We ran DFT-PBEsol on Pd9Mn2Zr [P4/mmm, tetragonal] (-1.2% uniaxial strain along [100]) and found that its lattice parameter c is 11.68 angstrom, its density ρ is 10.89 g/cm^3, its avg. NN distance rNN is 2.721 angstrom, its smallest first-neighbour distance of palladium is 2.692 angstrom, its maximum distance from Pd to its first-shell neighbors is 2.804 angstrom and its average lateral strain is 0.473 %.
We ran hybrid DFT (HSE06) on CoAuO2 [P63/mmc, hexagonal] (-1.5% uniaxial strain along [0001]) (remark: doubtful: two programs disagree under PBEsol) and found that its lattice parameter c is 11.88 angstrom, its smallest first-neighbour distance of gold is 2.053 angstrom and its maximum distance from Au to its first-shell neighbors is 2.053 angstrom.
When In5MnLa [P4/mmm, tetragonal] (+0.5% biaxial strain in the (100) plane) is calculated with DFT-PBEsol, the lattice parameter c is 7.640 angstrom, the density ρ is 7.653 g/cm^3, the avg. NN distance rNN is 2.916 angstrom, the smallest first-neighbour distance of manganese is 2.757 angstrom, the maximum distance from Mn to its first-shell neighbors is 2.771 angstrom and the out-of-plane strain normal to (100) is -0.313 %.
We ran DFT (r2SCAN) on La3YLu2O9 [P3m1] (-3% biaxial strain in the (10-10) plane) and found that its lattice parameter c is 17.29 angstrom, its density ρ is 7.656 g/cm^3, its avg. NN distance rNN is 2.291 angstrom, its smallest first-neighbour distance of lutetium is 2.147 angstrom, its maximum distance from Lu to its first-shell neighbors is 2.260 angstrom and its out-of-plane strain normal to (10-10) is 4.606 %.
When Ag2Au5Mg [I4/mmm, tetragonal] (-1.5% biaxial strain in the (100) plane) is calculated with DFT (r2SCAN), the lattice parameter c is 16.45 angstrom, the density ρ is 14.79 g/cm^3, the avg. NN distance rNN is 2.858 angstrom, the smallest first-neighbour distance of silver is 2.870 angstrom, the maximum distance from Ag to its first-shell neighbors is 2.965 angstrom and the out-of-plane strain normal to (100) is 2.326 %.
We ran DFT-PBEsol on ZnRh2Ba2 [R-3m, rhombohedral] (+1.6% biaxial strain in the (10-10) plane) (remark: doubtful) and found that its lattice parameter c is 28.72 angstrom, its avg. NN distance rNN is 2.691 angstrom and its maximum distance from Rh to its first-shell neighbors is 2.870 angstrom.
When AgFeO4 [I-4, tetragonal] (+1.6% biaxial strain in the (100) plane) is calculated with DFT (r2SCAN), the lattice parameter c is 4.612 angstrom, the density ρ is 4.364 g/cm^3 and the avg. NN distance rNN is 1.716 angstrom.
We ran DFT (r2SCAN) on Bi2FeBa7O2 [I4/mmm, tetragonal] (remark: doubtful: two programs disagree under PBEsol) and found that its lattice parameter c is 29.42 angstrom.
We ran DFT-PBEsol on NiCu4In3 [P3m1] (remark: doubtful) and found that its lattice parameter c is 16.71 angstrom.
When Zn2CuMgSe4 [I-42m, tetragonal] (-2% uniaxial strain along [100]) is calculated with DFT (r2SCAN), the lattice parameter c is 11.62 angstrom, the density ρ is 4.835 g/cm^3, the avg. NN distance rNN is 2.431 angstrom, the smallest first-neighbour distance of copper is 2.398 angstrom, the maximum distance from Cu to its first-shell neighbors is 2.398 angstrom and the average lateral strain is 0.911 %.
We ran HSE06+D3 on CO2 [P42/mnm] and found that its lattice parameter c is 4.818 angstrom, its density ρ is 1.613 g/cm^3 and its avg. NN distance rNN is 1.162 angstrom. When CO2 (solid, Pa-3) is measured, the density is 1.5952 g/cm³ (173.15 K, solid at equilibrium with its vapour).
We ran hybrid DFT (HSE06) on Zn2Mg4Ba3Sb6 [P31m, trigonal] (-1.6% uniaxial strain along [11-20]) and found that its lattice parameter c is 8.157 angstrom, its density ρ is 4.886 g/cm^3, its avg. NN distance rNN is 2.944 angstrom, its smallest first-neighbour distance of antimony is 2.786 angstrom, its maximum distance from Sb to its first-shell neighbors is 2.910 angstrom and its average lateral strain is 0.397 %.
When 2H delafossite AlCuO2 (+1.6% uniaxial strain along [11-20]) is calculated with hybrid DFT (HSE06), the lattice parameter c is 11.29 angstrom, the density ρ is 5.040 g/cm^3, the avg. NN distance rNN is 1.874 angstrom, the smallest first-neighbour distance of copper is 1.866 angstrom, the maximum distance from Cu to its first-shell neighbors is 1.866 angstrom and the average lateral strain is -0.254 %. Experiment gives unstrained AlCuO2 (P63/mmc) a = 2.858, c = 11.293 Å (diffraction). Experiment gives unstrained AlCuO2 (rhombohedral, R-3m) a density of 5.104 g/cm³ (X-ray).
When AlGa6As6Sb [R3m, rhombohedral] (+3% biaxial strain in the (11-20) plane) is calculated with DFT (r2SCAN), the lattice parameter c is 71.66 angstrom, the density ρ is 4.881 g/cm^3, the avg. NN distance rNN is 2.499 angstrom, the smallest first-neighbour distance of gallium is 2.492 angstrom, the maximum distance from Ga to its first-shell neighbors is 2.720 angstrom and the out-of-plane strain normal to (11-20) is -1.377 %.
When Pb3O4 [P42/mbc] (-1% biaxial strain in the (100) plane) is calculated with DFT (r2SCAN), the lattice parameter c is 6.579 angstrom, the density ρ is 8.683 g/cm^3, the avg. NN distance rNN is 2.193 angstrom, the smallest first-neighbour distance of lead is 2.159 angstrom, the maximum distance from Pb to its first-shell neighbors is 2.341 angstrom and the out-of-plane strain normal to (100) is 1.594 %. As measured, unstrained Pb3O4 (minium, P42/mbc) has a = 8.815, c = 6.565 Å (298 K, X-ray diffraction) and a density of 9100 kg/m³, or 9.1 g/cm³.
When tetragonal InTe [I4/mcm] (-2.4% biaxial strain in the (100) plane) is calculated with DFT (r2SCAN), the lattice parameter c is 7.035 angstrom, the density ρ is 6.207 g/cm^3, the avg. NN distance rNN is 2.994 angstrom, the smallest first-neighbour distance of tellurium is 2.819 angstrom, the maximum distance from Te to its first-shell neighbors is 2.819 angstrom and the out-of-plane strain normal to (100) is 2.176 %. In experiments on unstrained InTe (B37, I4/mcm), a = 8.444, c = 7.136 Å. In experiments on unstrained InTe (tetragonal, I4/mcm), the density is 6.29 g/cm³.
We ran DFT-PBEsol on Pu5Si3 [I4/mcm, tetragonal] (remark: doubtful) and found that its lattice parameter c is 5.256 angstrom. When Pu5Si3 (I4/mcm) is measured, a = 11.407, c = 5.444 Å (X-ray diffraction).
When NaZn4As3 [R-3m] (-0.8% uniaxial strain along [11-20]) is calculated with hybrid DFT (HSE06), the lattice parameter c is 33.01 angstrom, the density ρ is 5.159 g/cm^3, the avg. NN distance rNN is 2.551 angstrom, the smallest first-neighbour distance of zinc is 2.445 angstrom, the maximum distance from Zn to its first-shell neighbors is 2.634 angstrom and the average lateral strain is 0.197 %. In the lab, unstrained NaZn4As3 (R-3m) shows a = 4.169, c = 32.86 Å (200 K, diffraction).
We ran hybrid DFT (HSE06) on Cu2ZnSnS4 [I-4] (-1.2% uniaxial strain along [110]) and found that its lattice parameter c is 10.95 angstrom, its density ρ is 4.545 g/cm^3, its avg. NN distance rNN is 2.339 angstrom, its smallest first-neighbour distance of zinc is 2.347 angstrom, its maximum distance from Zn to its first-shell neighbors is 2.350 angstrom and its average lateral strain is 0.353 %. Experiment gives unstrained Cu2ZnSnS4 (kesterite, I-4) a = 5.434, c = 10.856 Å (single crystal, single-crystal XRD). Experiment gives unstrained Cu2ZnSnS4 (tetragonal, I-4) a density of 4.49 g/cm³ (directly measured density).
When MoWO6 [P4mm] (-1% biaxial strain in the (001) plane) is calculated with DFT (r2SCAN) (remark: doubtful: two programs disagree under PBEsol), the lattice parameter c is 4.061 angstrom and the smallest first-neighbour distance of molybdenum is 1.704 angstrom.
We ran DFT (r2SCAN) on MoW3O12 [I4mm, tetragonal] (+2.4% uniaxial strain along [100]) and found that its lattice parameter c is 7.875 angstrom, its density ρ is 6.118 g/cm^3, its maximum distance from Mo to its first-shell neighbors is 1.940 angstrom and its average lateral strain is -0.474 %.
When AlRuHf4C2 [P-6m2, hexagonal] is calculated with DFT (r2SCAN) (remark: doubtful), the lattice parameter c is 14.01 angstrom.
When HgBa2Se2F2 [P-4m2, tetragonal] is calculated with DFT (r2SCAN) (remark: doubtful: two programs disagree under PBEsol), the lattice parameter c is 9.338 angstrom.
We ran DFT-PBEsol on AlCuNiRu [P4mm, tetragonal] (remark: doubtful) and found that its lattice parameter c is 6.534 angstrom.